Computed values

r2SCAN+rVV10 gives CaSn3As4 (R-3m) a crystal density of 6.06 g/cm3, a cohesive energy (E_coh) of 3.50 eV atom⁻¹ and a Fermi-level density of states of 0.18 per eV per atom.

r2SCAN+rVV10 gives RbClF4 (I4/mcm) a crystal density of 3.02 g/cm3, an energy relative to competing phases of 13 meV/atom and a cohesive energy (E_coh) of 2.54 eV atom⁻¹.

r2SCAN, of the electrons alone, at long wavelengths gives NaSr4B3N6 (Im-3m) an optical index n of 1.954 and a n_max − n_min of 0.000.

DD-r2SCANH predicts that calcium chloride (Pbcn) has a lowest direct band-to-band transition energy minus band gap in DD-r2SCANH of 0.00 eV.

rev-vdW-DF2 gives NiAs-type titanium arsenide a heat of formation of -0.95 eV atom⁻¹.

r2SCAN+rVV10 predicts that Cs2K8U5O20 (I4/m) has a net magnetic moment μ of 0.00 μB per atom.

r²SCAN predicts that Li2MgIn (F-43m) has a crystal density of 3.25 g/cm3, an energy relative to competing phases of 5 meV/atom, a cohesive energy (E_coh) of 2.11 eV atom⁻¹ and a Fermi-level density of states of 0.28 per eV per atom.

r2SCAN+rVV10 predicts that CsBaAs (F-43m) has a crystal density of 4.37 g/cm3, an energy relative to competing phases of 185 meV/atom and a cohesive energy (E_coh) of 2.86 eV atom⁻¹.

phonons alone in PBEsol, at 300 K predicts that V3IrB4 (I-4m2) has an electron mean free path at 300 K of 3.4 nm.

HSE06 predicts that BaHSI (P63mc) has a calculated smallest direct gap of 4.92 eV.

r²SCAN predicts that Mg2Pt2SnSb (R3m) has a crystal density of 9.04 g/cm3, an energy relative to competing phases of 2 meV/atom, a cohesive energy (E_coh) of 4.19 eV atom⁻¹ and a Fermi-level density of states of 0.41 per eV per atom.

r²SCAN predicts that In2SeS (P4/mmm) has a heat of formation of -0.53 eV atom⁻¹.

r²SCAN gives calcium metaphosphate (P4_12_12) (spin polarization neglected) a heat of formation of -2.69 eV atom⁻¹. In experiments on CaP2O6 (amorphous), the formation enthalpy is -587 kcal/mol (298 K, glassy).

r²SCAN gives LaGe5 (Immm) a heat of formation of -0.27 eV atom⁻¹.

Boltzmann equation in PET-OMat (on a structure that the potential relaxed and DFT didn't) predicts that AcZnPO (P4/nmm) (temperature: 300) has a mean free path above which phonons carry half of the heat at 300 K (Boltzmann transport, machine-learned potential) of 21.9 nm.

r²SCAN gives Zr2Ti3Tc2Zn (P4/mmm) a crystal density of 7.12 g/cm3, a cohesive energy (E_coh) of 5.24 eV atom⁻¹ and a Fermi-level density of states of 0.968 per eV per atom.

r²SCAN gives RuOs3Si4 (R3) an εs of 36.4.

r2SCAN+rVV10 gives 1T-Lu2CCl2 a heat of formation of -1.88 eV atom⁻¹.

HSE06 gives Bi2IrSe4Cl (C2/m) a calculated smallest direct gap of 1.13 eV.

r2SCAN+rVV10 predicts that wurtzite zinc telluride has a crystal density of 5.70 g/cm3, an energy relative to competing phases of 6 meV/atom and a cohesive energy (E_coh) of 2.62 eV atom⁻¹. Experiment gives ZnTe (F-43m) a density of 5.636 g/cm³ (300 K) and a cohesive energy of 107 kcal/mol.

r2SCAN+rVV10 gives α-sodium thiophosphate (remark: without LO-TO splitting) an ω_max(Γ) of 561 cm^-1. In the lab, Na3PS4 (P-421c) shows a highest zone-centre phonon of 570 cm⁻¹ (powder, 100 K, Raman).

PBEsol gives Li7Ba2Zn (Imm2) a frequency of the lowest Γ-point optical mode of 29 cm^-1, a highest zone-centre vibrational wavenumber excluding the longitudinal-optical (LO) shift of 361 cm^-1 and a ν(Ba) for oscillation in unison with its own images of 52 cm^-1.

r2SCAN+rVV10 gives Be(N3)Cl (P1) (spin polarization neglected) a heat of formation of -0.45 eV atom⁻¹.

r²SCAN gives Na8Pd3As (R3m) a calculated energy band gap of 0.00 eV.